Q: What does r2SCAN give for SrCuSn<sub>2</sub> (space group Cmcm, orthorhombic)?
A: The atomic volume is 25 Å³/atom.
In experiments on it, the volume is 25.24 Å³/atom (diffraction).

Q: What does HISS+SOC give for a nanosheet of MgTeMoO<sub>6</sub> (space group P2<sub>1</sub>2<sub>1</sub>2, orthorhombic) (1 layer thick)?
A: The average electron effective mass is 0.98 m_e.

Q: What does PBEsol give for the point defect Ta<sub>Nb</sub> in ZrNbMn<sub>2</sub> (space group Fm-3m, cubic) (substitution level 1/8)?
A: The substitution energy E<sub>sub</sub> is -0.2 eV.

Q: What does PBEsol give for BaYPt<sub>2</sub>P<sub>2</sub> (space group P-3m1, trigonal)?
A: The incompressibility is 108 GPa.

Q: What does PBEsol give for the point defect In<sub>Si</sub> in La<sub>3</sub>CuAl<sub>3</sub>Si<sub>2</sub> (space group P31m, trigonal) (substitution level 1/6)?
A: The substitution energy E<sub>sub</sub> is 0.8 eV.

Task: estimate the PBEsol result for a (010) slab of CoPdNi<sub>3</sub> (space group Cm, monoclinic) (6.4 Å thick).
Answer: magnetic moment per atom 0.9 μB/atom

Task: estimate the HSE06 result for the neutral point defect V<sub>Se</sub> in ordered GeSe<sub>0.25</sub>Te<sub>0.75</sub> (space group Cm, monoclinic) (32-atom simulation cell, with respect to the elemental phases) (remark: doubtful: it includes the strain energy of another functional's geometry).
Answer: ΔE<sub>f</sub> 2.3 eV

Task: estimate the vdW-DF-cx result for In substituting for B in CdB2GeO6 (space group R-3) (1 in 8).
Answer: calculated largest gap near E<sub>F</sub> 2.750 eV and calculated gap between the highest occupied and lowest unoccupied levels 2.750 eV

Task: estimate the r2SCAN result for Ir<sub>2</sub>Rh<sub>3</sub> (space group P-1, triclinic).
Answer: density of states N(E) averaged over approximately E<sub>F</sub> ± 0.4 eV 1.110 states/eV per atom

Task: estimate the r2SCAN+D3(BJ) result for a neutral S vacancy (site 2 of 4) in W3VS4Se4 (space group P3m1) (36-atom cell).
Answer: density of states N(E) averaged over approximately E<sub>F</sub> ± 0.4 eV 0.091 states/eV per atom, spin polarisation in the vicinity of the Fermi level 18.05 %, net magnetic moment of the simulation cell (spin only) 4.955 μ_B and largest local spin magnetic moment μ<sub>spin</sub> 1.624 μ_B

Task: estimate the PBEsol result for Lu substituting for Y (14-fold site) in La2Y2O (space group P4/mmm) (1 in 12).
Answer: substitution energy E<sub>sub</sub> 0.1 eV

Q: What does PBEsol+DMFT give for the point defect Ag<sub>Ti</sub> in CsCl-type TiCo (6.25% Ag doping)?
A: The largest persistent d-electron local moment in the paramagnet is 0.534 μ_B and the largest unscreened (instantaneous) d-shell local moment is 1.624 μ_B.

Q: What does PBEsol give for the (110) surface of Heusler YCu2In (space group Fm-3m) (6.9 Å film)?
A: The surface formation energy is 1.4 J m-2.

Q: What does PBEsol give for vanadium replacing manganese in Mn<sub>2</sub>Al<sub>5</sub> (space group R-3m, rhombohedral) (substitution level 1/8) (remark: doubtful)?
A: The net magnetic moment of the simulation cell (spin only) is 1.359 μ_B.

Q: What does r2SCAN give for Cu<sub>3</sub>In<sub>2</sub> (space group P-3m1, trigonal)?
A: The a is 4.227 Å and the lattice parameter c is 5.366 Å.

Q: What does PBEsol give for YScTa<sub>2</sub>O<sub>8</sub> (space group P2, monoclinic) (remark: doubtful)?
A: The hole conductivity effective mass (directional harmonic mean) is 2.743 m_e.

Q: What does M11-L give for vanadium replacing silicon in fluorite-type nickel disilicide (6.25% V doping)?
A: The density of states N(E) averaged over approximately E<sub>F</sub> ± 0.4 eV is 0.396 states/eV per atom.

Q: What does HSE06 give for the point defect Mo<sub>Al</sub> in double perovskite strontium aluminum tantalate (substitution level 1/4)?
A: The calculated largest gap near E<sub>F</sub> is 2.200 eV, the calculated gap between the highest occupied and lowest unoccupied levels is 1.863 eV, the net magnetic moment of the simulation cell (spin only) is 3 μ_B and the largest local spin magnetic moment μ<sub>spin</sub> is 2.297 μ_B.

Task: estimate the r2SCAN result for Ca<sub>3</sub>La<sub>5</sub> (space group P4/mmm, tetragonal).
Answer: density of states N(E) averaged over approximately E<sub>F</sub> ± 0.4 eV 1.406 states/eV per atom

Task: estimate the LAK result for the point defect Ti<sub>Si</sub> in hexagonal diamond silicon (space group P6<sub>3</sub>/mmc, hexagonal) (substitution level 1/36).
Answer: calculated largest gap near E<sub>F</sub> 0.932 eV and calculated gap between the highest occupied and lowest unoccupied levels 0.932 eV
In experiments on undoped Si (4-layer polytype, P63/mmc), the band gap is 1.2 eV (optical transmission).

Task: estimate the r2SCAN+SOC result for the point defect As<sub>Ge</sub> in Ta<sub>3</sub>GeN (space group Cmcm, orthorhombic) (substitution level 1/6).
Answer: density of states N(E) averaged over approximately E<sub>F</sub> ± 0.4 eV 0.417 states/eV per atom

Q: What does PBEsol give for the neutral point defect V<sub>Si</sub> (site 4 of 7) in Si<sub>13</sub>C (space group Imm2, orthorhombic) (28-atom cell, C-rich growth conditions) (remark: doubtful)?
A: The ΔE<sub>f</sub> is 3.1 eV.

Q: What does vdW-DF-C09 give for the point defect Mn<sub>Ir</sub> in IrNi<sub>2</sub>Zn<sub>4</sub> (space group I4/mmm, tetragonal) (substitution level 1/4)?
A: The density of states N(E) averaged over approximately E<sub>F</sub> ± 0.4 eV is 0.440 states/eV per atom, the spin polarisation in the vicinity of the Fermi level is -19.20 %, the net magnetic moment of the simulation cell (spin only) is 2.681 μ_B and the largest local spin magnetic moment μ<sub>spin</sub> is 2.710 μ_B.

Task: estimate the PBEsol result for Cu2 Ho1 Si2 (space group I4/mmm).
Answer: magnetic moment per atom 0.7 μB/atom

Task: estimate the AM05 result for the point defect Te<sub>Cl</sub> in BaH<sub>2</sub>O<sub>7</sub>Cl<sub>2</sub> (space group C2/c, monoclinic) (substitution level 1/4) (remark: doubtful: it includes the strain energy of another functional's geometry).
Answer: substitution energy E<sub>sub</sub> -1.6 eV

Task: estimate the PBEsol result for Rb<sub>2</sub>MgI<sub>4</sub> (space group I4/mmm, tetragonal).
Answer: average electron effective mass 0.69 m_e

Task: estimate the PBEsol result for Sc3Sn (space group Pm-3m).
Answer: enthalpy of formation -0.5 eV atom⁻¹

Q: What does r2SCAN+SOC give for HfZrWIr (space group F-43m, cubic)?
A: The atomic volume is 18 Å³/atom.

Task: estimate the PET-OMat-S+D3(BJ) (machine-learned potential) result for the point defect Ba<sub>La</sub> in LaSbP<sub>2</sub> (space group Cm, monoclinic) (substitution level 1/9).
Answer: substitution energy E<sub>sub</sub> 1.8 eV

Task: estimate the HSE06 result for the neutral point defect O<sub>i</sub> in lutetium oxysulfide (Lu<sub>2</sub>O<sub>2</sub>S) (space group P-3m1, trigonal) (30-atom host supercell).
Answer: maximum host-atom displacement Δr<sub>max</sub> 0.580 Å

Q: What does r2SCAN give for Co5Pd3 (space group R3m)?
A: The density of states N(E) averaged over approximately E<sub>F</sub> ± 0.2 eV is 0.818 states/eV per atom, the spin polarisation in the vicinity of the Fermi level is -65.12 % and the largest local spin magnetic moment μ<sub>spin</sub> is 2.154 μ_B.

Q: What does PBEsol+DMFT give for a (11-20) slab of LaCo<sub>2</sub> (space group P6/mmm, hexagonal) (3.9 Å thick)?
A: The largest persistent d-electron local moment in the paramagnet is 0.914 μ_B, the largest unscreened (instantaneous) d-shell local moment is 1.612 μ_B and the mass enhancement factor is 2.847.